{"formula": "LaScO3", "sg": "P63/mmc", "case": "(10-10) surface, 12.9 Å film", "xc": "DFT (PBEsol)", "E_vac − E_VBM [eV]": 5.34}
{"formula": "tetragonal LaO4V", "case": "(100) slab, 7.5 Å film", "xc": "DFT (r2SCAN)", "E_vac − E_VBM [eV]": 7.31}
{"formula": "tiemannite (HgSe)", "case": "(110) slab, 4.3 Å film", "xc": "DFT (LDA)", "E_vac − E_VBM [eV]": 5.49, "lab value": "HgSe (F-43m): ionisation energy 5.8 eV (photoelectric threshold)"}
{"formula": "wurtzite ZnO", "sg": "P63mc", "case": "(10-10) surface, 11.2 Å film", "xc": "DFT (LDA)", "E_vac − E_VBM [eV]": 6.27, "lab value": "ionisation energy 8 eV ((10-10) face)"}